Calculated properties

Task: estimate the HSE result for MgCN2 in P63/mmc (pressurized to 4.5 GPa).
Answer: theoretical smallest direct gap 5.355 eV

Q: What does LC-ωPBE give for Ga4PAs2Sb in I-4 (-1% [110] uniaxial strain)?
A: The theoretical smallest direct gap is 5.611 eV, the energy relative to the unstrained cell is 1.021 meV/atom and the uniaxial stress, positive in tension is -1.484 GPa.

Q: What does DD-r2SCANH+SOC give for MgCaSbCl in R-3m?
A: The theoretical smallest direct gap is 3.091 eV.

Q: What does DD-RSH-CAM give for MgZn3S3Se in R3m (on the lattice of CdZn3S3Se)?
A: The theoretical smallest direct gap is 3.748 eV.

Q: What does r²SCAN give for VF5 in P4/n?
A: The theoretical smallest direct gap is 3.785 eV.

Q: What does GGA-PBEsol give for rock-salt YN in Fm-3m (+1.5% uniaxial strain along [001]) (remark: doubtful: the gap is so narrow that the bands may be crossed or inverted)?
A: The theoretical smallest direct gap is 0.436 eV.
As measured, unstrained YN (Fm-3m) has a smallest direct gap of 1.45 eV (powder, optical absorption edge).

Task: estimate the HSE result for CdPb3Te4 in P4/mmm (remark: doubtful: the gap is so narrow that the bands may be crossed or inverted).
Answer: theoretical smallest direct gap 1.128 eV

Q: What does DD-RSH-CAM give for Mg2Be2OTe3 in P-4m2?
A: The theoretical smallest direct gap is 2.171 eV.

Task: estimate the HSE result for InCdAsS in R3m (cell parameters taken from CdInPS).
Answer: theoretical smallest direct gap 0.833 eV

Task: estimate the HSE result for NiAs-type MgTe in P63/mmc (+1.5% biaxial strain in the (0001) plane).
Answer: theoretical smallest direct gap 2.329 eV
When unstrained MgTe (zincblende, F-43m) is measured, the band gap is 3.4 eV (direct, low temperature).

Task: estimate the GLLB-SC result for CdPb2I6 in P-31m ((0001)-plane biaxial strain: -1.5%).
Answer: theoretical smallest direct gap 3.828 eV

Q: What does r2SCAN+D3(BJ)-ATM give for Al2In2PAs3 in R3m (+1.12% shear, axes [1-100] and [11-20])?
A: The theoretical smallest direct gap is 1.230 eV.

Task: estimate the vdW-DF-cx result for TlPbTeBr in R3m (on the lattice of TlPbTeCl).
Answer: theoretical smallest direct gap 0.699 eV

Q: What does HSE give for HgAg2GeS3Te in Cm (+3% equibiaxial strain in (001), other strain components zero)?
A: The theoretical smallest direct gap is 0.838 eV, the energy relative to the unstrained cell is 12.99 meV/atom and the mean in-plane stress, positive in tension is 2.656 GPa.

Q: What does optB88-vdW give for TaCu3S4 in P-43m?
A: The theoretical smallest direct gap is 1.025 eV.

Task: estimate the GW (G0W0@HSE06) result for SnGeO4 in Cmmm ((001)-plane biaxial strain: +3%).
Answer: theoretical smallest direct gap 3.294 eV